First-principles data

When hexagonal HfRhGe (P-62m) (+1% biaxial strain in the (0001) plane) is calculated with DFT (r2SCAN), the strain perpendicular to the (0001) plane is -1.231 %.
When spinel ZnRh2O4 is calculated with DFT-PBE (remark: doubtful), the ε_s is 13.
When tetragonal Ba2ZrTiO6 (P4mm) (-2.4% biaxial strain in the (001) plane) is calculated with MACE-MPA-0+D3(BJ) (machine-learned potential), the V/N is 14 Å³ per atom.
We ran DFT (r2SCAN) on tetragonal PbSn (I-4m2) and found that its density of states within about 0.2 eV of the Fermi energy is 0.534 states/eV per atom and its average Fermi velocity is 12.20 10⁵ m/s.
When Re2MoO9 (P-3m1) is calculated with DFT-PBEsol, the cell parameter a is 5.335 angstrom, the lattice parameter c is 6.540 angstrom, the ρ is 6.308 g/cm3 and the mean nearest-neighbour distance is 1.878 angstrom.
We ran DFT-PBEsol on orthorhombic MnFePtCo (Pmmm) and found that its net spin moment is 0.0 Bohr magnetons per atom.
When Sn2C3 (R3m) is calculated with rVV10, the density of states within about 0.2 eV of the Fermi energy is 0.204 states/eV per atom.
We ran DFT (LDA) on tetragonal ordered In0.5Ga0.5Bi (P-4m2) (remark: doubtful) and found that its density of states within about 0.2 eV of the Fermi energy is 0.242 states/eV per atom.
Measurements on GeS (Pnma) find a density of 4.24 g/cm³ (orthorhombic, single crystal, calculated from X-ray cell) and a = 10.44, b = 3.65, c = 4.3 Å (diffraction, on the paper's own axes). When α-GeS is calculated with rev-vdW-DF2, the ρ is 4.155 g/cm3, the mean nearest-neighbour distance is 2.458 angstrom, the cell parameter a is 10.60 angstrom, the lattice parameter b is 3.685 angstrom, the lattice parameter c is 4.283 angstrom and the minimum distance from Ge to any other atom is 2.458 angstrom.
We ran DFT-PBE on rhombohedral HgZnSSe (R3m) (at 1 GPa) and found that its computed bandgap energy is 0.0 eV.
When tetragonal BaCaTi2O6 (P4/mmm) (+0.5% biaxial strain in the (001) plane) is calculated with DFT-PBEsol, the E_strain is 0.720 meV atom⁻¹ and the mean in-plane normal stress in the tension-positive convention is 1.871 GPa.
We ran DFT-PBEsol on Hf5GaSn3 (P63/mcm) (-0.5% uniaxial strain along [1-100]) and found that its density of states within about 0.4 eV of the Fermi energy is 0.550 states/eV per atom, its E_strain is 0.338 meV atom⁻¹ and its applied uniaxial stress (σ > 0 for tension) is -1.037 GPa.
We ran DFT (LDA) on trigonal Sc2Ge2Se5 (P-3m1) and found that its C13 is 21.51 GPa, its C33 is 62.56 GPa and its C44 is 15.58 GPa.
We ran hybrid DFT (HSE06) on Cs2SnI6 (Fm-3m) (+1% uniaxial strain along [001]) and found that its computed bandgap energy is 0.7 eV.
When orthorhombic ordered Rb0.5Li0.5Ge (Imm2) is calculated with PET-MAD-S 1.6 (machine-learned potential) (remark: without LO-TO splitting), the ω_max(Γ) is 352 cm⁻¹.
When double perovskite Sr2MgWO6 (I4/m) (-3% biaxial strain in the (001) plane) is calculated with PET-OMAD-S (machine-learned potential), the E_strain is 17.67 meV atom⁻¹ and the mean in-plane normal stress in the tension-positive convention is -7.972 GPa.